LDA gives rhombohedral CdZn3SSe3 (R3m, #160) (+2% uniaxial strain along [1-100], other dimensions held) a directionally averaged hole effective mass (harmonic mean) of 0.236 m₀, an energy relative to the unstrained structure of 2.737 meV per atom and a tension-positive uniaxial stress of 2.181 GPa.
PBEsol predicts that half-Heusler YPdBi (F-43m) (remark: doubtful: so small a gap may close between the k-points) has a calculated band gap of 0.03 eV. In the lab, YPdBi (F-43m) shows a band gap of 0.1 eV (4.6 K, scanning tunnelling spectroscopy).
PBEsol gives tetragonal Li2InPTe (P4/mmm, #123) an atomic volume of 21.2 Å³ per atom.
r2SCAN predicts that ferroelectric LiTaO3 (R3c, #161) (remark: without LO-TO splitting) has a highest Γ-point phonon frequency of 917 1/cm.
PBEsol gives V2N (P-31m) (on the lattice of Nb2N) a mean density of states in a window of roughly ±0.2 eV centred on EF of 0.931 states/eV per atom.
PET-OMat-S (machine-learned potential) gives cubic zinc iron cobalt sulfide ZnFeCo4S8 (F-43m, #216) (remark: without LO-TO splitting) a highest Γ-point phonon frequency of 391 1/cm.
r2SCAN gives rhombohedral ordered AlP0.25As0.75 (R3m, #160) (remark: doubtful: it includes the strain energy of another functional's geometry) an E_f of -0.65 eV atom⁻¹.
r2SCAN gives a two-dimensional crystal of TiZrSe2Te2 (on the lattice of HfZrSe2Te2) a calculated band gap of 0.00 eV.
PBE+D4 gives CsCl-type CsAu (+2.4% uniaxial strain along [001], other dimensions held) an energy relative to the unstrained structure of 1.530 meV per atom and a tension-positive uniaxial stress of 0.495 GPa.
PBE gives tetragonal ordered Zr0.75Hf0.25O2 (P-4m2, #115) (+2% biaxial strain in the (001) plane, other dimensions held) an electron effective mass of 0.82 m₀.
SevenNet-0 (machine-learned potential) gives MnZnSb2O7 (C2) a lowest zone-centre optic mode frequency (negative when imaginary) of 75.92 1/cm.
MACE-MPA-0 (machine-learned potential) predicts that orthorhombic intermetallic VPtNi (Imm2, #44) (+2% uniaxial strain along [100]) has an atomic volume of 13.3 Å³ per atom.
WC predicts that monoclinic intermetallic NbVW2 (P2/m, #10) (P2/m order with 50% unlike pairs) has a mean density of states in a window of roughly ±0.4 eV centred on EF of 0.782 states/eV per atom.
r2SCAN predicts that orthorhombic bismuth lead niobium oxide BiPb2NbO6 (Pmm2, #25) has an atomic volume of 16.9 Å³ per atom.
PET-MAD-S 1.6 (machine-learned potential) gives monoclinic TiNbGe2Si2 (C2, #5) (-0.8% biaxial strain in the (100) plane) an atomic volume of 14.9 Å³ per atom.
CHGNet 0.3.0 (machine-learned potential) predicts that cubic nickel cobalt sulfide NiCo2S4 (Fd-3m, #227) (+1.5% biaxial strain in the (001) plane, other dimensions held) has an energy relative to the unstrained structure of 3.976 meV per atom and a mean in-plane normal stress in the tension-positive convention of 2.794 GPa.
PBE predicts that tetragonal LaNi2B2C (I4/mmm, #139) (remark: doubtful) has a mean density of states in a window of roughly ±0.2 eV centred on EF of 0.389 states/eV per atom.
r2SCAN gives orthorhombic cesium cadmium chromium fluoride CsCdCrF6 (Imma, #74) a magnetic moment per atom of 0.00 Bohr magnetons per atom.
r2SCAN predicts that trigonal titanium chromium sulfide TiCrS2 (P-3m1, #164) has a mean density of states in a window of roughly ±0.2 eV centred on EF of 0.419 states/eV per atom, an average band velocity magnitude at EF of 3.111 10⁵ m/s, a spin polarisation near the Fermi level of 2.25 % and a largest on-site spin moment of 3.307 Bohr magnetons.
PET-OMAD-S+D3(BJ) (machine-learned potential) predicts that Hf2Zr2SnS10 (P-3m1) (+0.75% biaxial strain in the (0001) plane) has an energy relative to the unstrained structure of 1.128 meV per atom and a mean in-plane normal stress in the tension-positive convention of 1.167 GPa.
r2SCAN+D3(BJ) predicts that tetragonal yttrium protactinium oxide YPaO4 (I4_1/amd, #141) has an E_f of -4.07 eV atom⁻¹.
PW91 predicts that Mg3SSeTe (P3m1) has a calculated minimum direct band gap of 1.485 eV.
PET-OMAD-S (machine-learned potential) gives tetragonal sodium lithium scandium telluride NaLiSc2Te4 (P4/mmm, #123) a C44 of 20.66 GPa, a VRH Poisson's ratio of 0.262, a longitudinal wave velocity of the polycrystalline aggregate of 4.132 km s⁻¹, a polycrystalline transverse sound velocity of 2.347 km s⁻¹ and a Debye temperature (elastic) of 263.9 K.
MS2 gives a two-dimensional crystal of tungsten tantalum sulfide WTaS4 (remark: doubtful: it includes the strain energy of another functional's geometry) an E_f of -0.96 eV atom⁻¹.
LDA predicts that CuBiAsCl (P3m1) has a calculated minimum direct band gap of 0.747 eV.
SevenNet-0 (machine-learned potential) predicts that CuPt-ordered Ga0.5Al0.5As has an atomic volume of 23.6 Å³ per atom.
AM05 gives a two-dimensional crystal of lead zinc telluride PbZnTe2 (+1% biaxial strain in its plane) an energy relative to the unstrained structure of 1.489 meV per atom and an avg. in-plane σ2D (tension > 0) of 0.582 N/m.
PBEsol predicts that GeSn5N8 (F-43m) has an atomic volume of 12.7 Å³ per atom.
r2SCAN gives Al2PAs (Cm) (on the lattice of Ga2PAs) (remark: doubtful) an electron effective mass of 0.32 m₀.
PBEsol gives orthorhombic ordered Sc0.8In0.2N (Immm, #71) an atomic volume of 11.5 Å³ per atom.
PBE gives trigonal ordered Si0.5Ge0.25Sn0.25 (P3m1, #156) (+1% biaxial strain in the (0001) plane) a strain perpendicular to the (0001) plane of -0.316 %.
r2SCAN predicts that Ba2LaCu2TlO7 (Pmm2) has a longest Ba bond length in the first coordination shell of 2.932 Å.